Crystal; Space group; Functional; Remark; Result; expt.
Sn3Pd5Ba; Cmcm; r²SCAN; -; "plasma frequency 3.13 eV; rms Fermi velocity 4.57 ×10⁵ m/s; resistivity times mean free path 24.5 ×10⁻¹⁶ Ω m²; lowest plasma frequency 2.70 eV; highest plasma frequency 3.73 eV; resistivity times mean free path along best axis 18.4 ×10⁻¹⁶ Ω m²"; -
Hf2MnPt; P4/mmm; r²SCAN; -; "nearest neighbours (Hf–Mn) 2.75 Å; nearest neighbours (Hf–Pt) 2.84 Å"; -
MnGa2Se4 (manganese gallium selenide); P-42m; r2SCAN+rVV10; -; "electron mass (in the ab plane) 0.20 m_e; electron mass (along c) 0.26 m_e"; -
CaTiO3; Imma; r²SCAN; -; "gap slope with pressure 14.3 meV/GPa; computed gap slope with log volume -2.75 eV; computed least direct gap slope with log volume -2.92 eV; hydrostatic bulk modulus 192 GPa"; CaTiO3 (Pnma): bulk modulus = 171 GPa (high-pressure diffraction)
sarcopside-type tribasic magnesium phosphate; -; r2SCAN shifted to the HSE06 gap; -; "refractive index at 589 nm (at 35° from a) 1.58; refractive index at 589 nm (at 35° from c) 1.61; refractive index at 589 nm (along b) 1.61"; refractive index = 1.559 (farringtonite, at 589 nm, greatest principal value, natural mineral)
La6Pt13In4; Im-3m; r²SCAN; -; energy of formation -1.04 eV per atom; -
Cu5Pd4Fe; P4/mmm; r²SCAN; -; "unscreened plasma energy of free electrons 5.04 eV; least unscreened plasma energy over polarisations 4.63 eV; plasmonic quality −ε1/ε2 at 633 nm 0.33; sunlight absorbed by an opaque piece 35 %; daylight through a 10 nm film 21 %; width of hyperbolic range 0.00 eV"; -
V4Mn3NdO12; R-3; r2SCAN+U; "4f levels left out; 4f moments left out"; "gap slope with pressure -3.2 meV/GPa; computed gap slope with log volume 0.69 eV; computed least direct gap slope with log volume 0.54 eV; log moment slope with log volume 0.22; hydrostatic bulk modulus 216 GPa"; -
Sr3CaMg8; R3m; r²SCAN; -; "field gradient Vzz (Ca) 0.09 ×10²¹ V/m²; field gradient's asymmetry (Ca) 0.00; quadrupole coupling size (Ca) 0.093 MHz; highest NQR line (Ca) 0.020 MHz"; -
PdCs2H6; Fm-3m; r²SCAN; -; r2SCAN gap without the coupling 3.75 eV; -
SnGaIr2La; P4/nmm; r²SCAN; -; states at Fermi level with spin-orbit coupling 0.66 per eV per atom; -
AlYGeO5; C2/c; r²SCAN; -; "energy above hull 65 meV/atom; cohesive energy 6.17 eV/atom; density 4.98 g/cm³"; -
La2ZnSi3; P-6m2; r²SCAN; -; "absorption of a small sphere in water (400 to 700 nm) 16 μm²/μm³; absorption of a small sphere in water (700 to 1350 nm) 5.4 μm²/μm³"; -
CoPd8; I4/mmm; r²SCAN; -; "magnetisation 0.42 T; spin polarisation at Fermi level -48 %"; -
PbPdPr; P-62m; r²SCAN; -; "wavelength (dip in reflectance) 560 nm; reflectance (dip in reflectance) 46 %"; -
Y4BS3; Cmmm; r²SCAN; -; energy of formation -1.88 eV per atom; -
LiO2 (lithium superoxide); Pbca; r²SCAN; -; "field gradient Vzz (Li) 0.21 ×10²¹ V/m²; field gradient's asymmetry (Li) 0.46; quadrupole coupling size (Li) 0.205 MHz; highest NQR line (Li) 0.106 MHz"; -
X2-lutetium orthosilicate; C2/c; HSE; -; "computed least direct gap 6.25 eV; computed band gap with spin-orbit coupling 6.24 eV; computed least direct gap with spin-orbit coupling 6.24 eV"; optical gap = 6.6 eV (8 K)
InAg2Sr4; R-3m; r²SCAN; -; "mean Bader charge (Sr) 1.23 e; mean Bader charge (Ag) -1.68 e; mean Bader charge (In) -1.57 e"; -
Cu2BaF8; I422; r²SCAN; -; "electron mass (in the ab plane) 22 m_e; electron mass (along c) 7.5 m_e"; -
C14 Laves phase Tc2Tb; -; r²SCAN; -; "interband ε2 (0.5 eV) 111; interband ε2 (0.75 eV) 91; interband ε2 (1 eV) 66; interband ε2 (1.25 eV) 51; interband ε2 (1.5 eV) 42; interband ε2 (2 eV) 30"; -
CoZnTeO6; P-31c; r2SCAN+U; -; sizes of spin moments (with spin-orbit coupling, Co) 0.96 μB; -
Pr11Ni4In9; Cmmm; r²SCAN; -; resistivity times mean free path along worst axis 63.8 ×10⁻¹⁶ Ω m²; -
C23H18Ag2N12; P1; r2SCAN+rVV10; -; "nearest neighbours (C–H) 1.08 Å; nearest neighbours (C–N) 1.16 Å; nearest neighbours (C–C) 1.38 Å; nearest neighbours (Ag–N) 2.13 Å"; -